Experimentally, S (Fddd) has a volume of 25.78 Å³/atom (diffraction). At the LDA level, S in P42/mnm (remark: doubtful: the k-mesh, or the interpolation on it, may be too coarse) shows a volume per atom of 20 A^3/atom. At the MACE-MPA-0 (machine-learned potential) level, ordered Sn$_{0.25}$Ge$_{0.5}$Si$_{0.25}$O$_{2}$ in Cmmm, No. 65 (-0.8% strain applied along the [010] axis) shows a volume per atom of 10 A^3/atom. At the r2SCAN+rVV10 level, Sc2TaCo in Imm2 (+1% biaxial strain in the (010) plane) shows a volume per atom of 18 A^3/atom. According to r2SCAN, VHg5Ag2 in I4/mmm has a volume per atom of 20 A^3/atom. In experiments on unstrained Ta3N5 (Cmcm), the volume is 12.82 Å³/atom (diffraction). According to PBEsol, Ta$_{3}$N$_{5}$ in Cmcm, No. 63 (-1.5% strain applied along the [100] axis) has a volume per atom of 13 A^3/atom. According to BEEF-vdW, Kr in Fm-3m (at 4 GPa) has a volume per atom of 36 A^3/atom. At the PBEsol level, Sc3Pd2Sn4 in P-6 shows a volume per atom of 21 A^3/atom. According to HSE06, CdPb$_{3}$Se$_{4}$ in I4/mmm, No. 139 (2 GPa) has a volume per atom of 27 A^3/atom. According to PBEsol, CrV$_{6}$Ge in Pm$\bar{3}$, No. 200 has a volume per atom of 13 A^3/atom. When unstrained MgGa (I41/a) is measured, the volume is 19.16 Å³/atom (diffraction). At the r2SCAN level, MgGa in C2/m (-0.8% uniaxial strain along [001]) shows a volume per atom of 19 A^3/atom. According to SevenNet-l3i5 (machine-learned potential), Cu$_{5}$PtCo in R3m, No. 160 ((0001) in-plane biaxial strain of +2.4%) has a volume per atom of 13 A^3/atom. At the AM05 level, ScZrRuIn in P4mm shows a volume per atom of 19 A^3/atom. At the r2SCAN level, Ge$_{2}$Si$_{11}$C in Imm2, No. 44 ((100) in-plane biaxial strain of +1.6%) shows a volume per atom of 19 A^3/atom. According to PBEsol, MoTiGe in Pnma, No. 62 (+1% strain applied along the [010] axis) has a volume per atom of 15 A^3/atom. At the SevenNet-0 (machine-learned potential) level, Ir$_{9}$CrV$_{2}$ in P4/mmm, No. 123 shows a volume per atom of 14 A^3/atom. At the Stillinger-Weber (force field) level, ordered HgSe$_{0.8}$Te$_{0.2}$ in R3m, No. 160 ((0001) in-plane biaxial strain of -1.5%) shows a volume per atom of 29 A^3/atom. According to r2SCAN, Y$_{3}$PSb$_{2}$ in P$\bar{3}$m1, No. 164 ((0001) in-plane biaxial strain of -0.75%) has a volume per atom of 27 A^3/atom. As measured, unstrained SnPbO3 (Fd-3m) has a volume of 15.39 Å³/atom (diffraction). At the PBEsol level, SnPbO$_{3}$ in I4/mcm, No. 140 ((001) in-plane biaxial strain of +1.5%) shows a volume per atom of 14 A^3/atom. At the r2SCAN level, TaLaCa$_{2}$O$_{6}$ in R$\bar{3}$, No. 148 shows a volume per atom of 15 A^3/atom. According to PBEsol, Sc$_{3}$Au$_{3}$S$_{3}$Te$_{2}$Se in Cm, No. 8 has a volume per atom of 23 A^3/atom. In the lab, InAgTe2 (I-42d) shows a volume of 33.02 Å³/atom (diffraction). According to TM, InAgTe$_{2}$ in I$\bar{4}$2d, No. 122 has a volume per atom of 33 A^3/atom. At the rVV10 level, C$_{2}$H$_{8}$ClNOGe in P$\bar{1}$, No. 2 shows a volume per atom of 11 A^3/atom. At the PET-OMat-S (machine-learned potential) level, PbPd$_{7}$P$_{2}$ in I4/mmm, No. 139 ((001) in-plane biaxial strain of +2.4%) shows a volume per atom of 17 A^3/atom. At the r2SCAN level, Cs2CoF5 in P4/mmm shows a volume per atom of 21 A^3/atom. According to HSE06, SnPo in F$\bar{4}$3m, No. 216 has a volume per atom of 49 A^3/atom. According to PBEsol, VCsN$_{2}$ in Fd$\bar{3}$m, No. 227 (-0.5% strain applied along the [110] axis) has a volume per atom of 18 A^3/atom. According to PBEsol, Sn$_{6}$Cu$_{3}$Ni$_{2}$Co in P3m1, No. 156 has a volume per atom of 17 A^3/atom. According to MACE-MPA-0 (machine-learned potential), PbHgAg$_{2}$S$_{2}$Te$_{2}$ in C2, No. 5 (-2% strain applied along the [010] axis) has a volume per atom of 31 A^3/atom. As measured, Se (P21/c) has a volume of 30.28 Å³/atom (diffraction). At the r2SCAN+D3(BJ) level, Se in Pnnm, No. 58 shows a volume per atom of 31 A^3/atom. According to vdW-DF2, SnMg$_{7}$ in P$\bar{6}$m2, No. 187 has a volume per atom of 24 A^3/atom. At the r2SCAN level, Ni$_{5}$V in Cmmm, No. 65 (+3% strain applied along the [001] axis) shows a volume per atom of 11 A^3/atom. According to PBEsol, BaScAgSe3 in P21/m (-0.8% biaxial strain in the (001) plane) has a volume per atom of 25 A^3/atom.